Calculated properties

Q: What does r²SCAN give for NaFePO4 (space group Pnma)?
A: The magnetic moment is 0.00 μB/atom.

Q: What does HSEsol give for vacancy-ordered double perovskite Rb2TeBr6?
A: The volume per atom is 34.2 A^3/atom.

Measurements on Sb2Te3 (rhombohedral, R-3m) find a formation enthalpy of -56.5 kJ/mol (298 K).
Q: What does r²SCAN+D4 give for Sb2Te3 (space group P4/nmm)?
A: The heat of formation is 0.05 eV/atom.

Experiment gives Co2Si (Pnma) a volume of 10.89 Å³/atom (diffraction).
Task: estimate the r²SCAN result for Co2Si (space group Pnma).
Answer: volume per atom 10.4 A^3/atom

Q: What does PBEsol+DMFT at 600 K with a fixed double counting, paramagnetic give for SnNi4Lu (space group F-43m)?
A: The energy gap from paramagnetic DMFT is 0.0 eV, the mass renormalisation factor within DMFT is 1.4, the Sommerfeld coefficient γ per formula unit from DMFT is 14.0 mJ/(mol K²), the largest equal-time local moment along one axis in DMFT is 1.01 Bohr magnetons and the largest dynamically screened local magnetic moment along a single axis in the paramagnetic phase (DMFT) is 0.1 Bohr magnetons.

Q: What does HSE06 give for In2NF3 (space group I-42d)?
A: The volume per atom is 12.5 A^3/atom.

Task: estimate the r²SCAN result for NbCaO3 (space group Pnma).
Answer: volume per atom 12.2 A^3/atom

Task: estimate the r²SCAN+rVV10 result for TcBr3 (space group P63/mcm).
Answer: crystallographic density D_x 5.06 g/cc, energy above the convex hull of competing phases 36 meV/atom and cohesive energy 3.27 eV/atom

Q: What does r²SCAN give for Os4EuSi4 (space group I4/mmm)?
A: The compression modulus is 197 GPa.

Q: What does PBE0 give for AlYF6 (space group P4122)?
A: The computed electronic band gap is 10.22 eV.

Task: estimate the r²SCAN result for USbSe (space group P4/nmm).
Answer: crystallographic density D_x 9.22 g/cc, energy above the convex hull of competing phases -99 meV/atom, cohesive energy 4.73 eV/atom and electronic DOS g(E_F) 0.60 per eV per atom

Task: estimate the PBEsol, from the elastic constants result for SnHgSr (space group P63mc).
Answer: longitudinal elastic wave velocity of the polycrystalline aggregate 3.19 km s⁻¹, shear-wave speed in the polycrystal 1.87 km s⁻¹ and Θ_D (elastic) 203 K